DFT results

EAM (force field) run on PtPd2 (space group P-3m1), +1% biaxial strain in the (0001) plane finished: volume = 14.8 Å3/atom
PET-MAD-S 1.6 (machine-learned potential) run on AlLi2Zn3 (space group R-3m, No. 166) finished: E_f = -0.20 eV per atom
r²SCAN run on In4MgO8Zn (space group F-43m, No. 216) (remark: doubtful) finished: directionally averaged hole effective mass (harmonic mean) = 1.655 mₑ
r²SCAN run on AgCaGaSSe2 (space group P1, No. 1) finished: effective mass of electrons = 0.20 mₑ
HSEsol run on Ge2Sc6Se3Si (space group C2/m, No. 12) finished: volume = 20.1 Å3/atom
HSE06+BSE run on O4SnTi (space group I4_1/amd, No. 141) finished: binding energy of the first direct exciton = 0.743 eV, refractive index at λ = 589 nm from the Bethe–Salpeter equation = 2.172
PET-OMat-S (machine-learned potential) run on HfSi6V2 (space group C222, No. 21) (remark: without LO-TO splitting) finished: highest optical phonon frequency at Γ = 415 cm-1
HSE run on Na3P (space group P6/mmm, No. 191) finished: computed minimum direct band gap = 0.880 eV
GGA-PBEsol run on CaMgSi (space group F-43m) finished: E_f = -0.36 eV per atom
r²SCAN run on Al2NiRh3 (space group P4/mmm, No. 123) (remark: doubtful: two programs disagree under PBEsol) finished: cell length c = 8.831 angstrom
LDA run on InO2P (space group R-3m, No. 166) finished: lowest Γ-point phonon frequency excluding acoustic modes (imaginary reported as negative) = -251.8 cm-1
rev-vdW-DF2 run on Pt6SiGe (space group I-42m) finished: electronic DOS in a window of about ±0.2 eV centered on the Fermi energy = 0.278 states/eV per atom
DD-r2SCANH run on CCsFO3Sn (space group P-6m2, No. 187) finished: computed minimum direct band gap = 5.012 eV
PET-OMAD-S (machine-learned potential) run on In4PAs3 (space group Pm) (remark: without LO-TO splitting) finished: highest optical phonon frequency at Γ = 299 cm-1
LDA run on Ba2SeTe (space group R-3m, No. 166), on the lattice of Pb2SeTe finished: computed minimum direct band gap = 0.945 eV
GGA-PBEsol run on zircon-type LuO4V, +1.6% biaxial strain in the (001) plane (remark: without LO-TO splitting) finished: highest optical phonon frequency at Γ = 888 cm-1 [experimental value: unstrained LuO4V (I41/amd): highest zone-centre phonon 900 cm⁻¹ (single crystal, polarized micro-Raman spectroscopy)]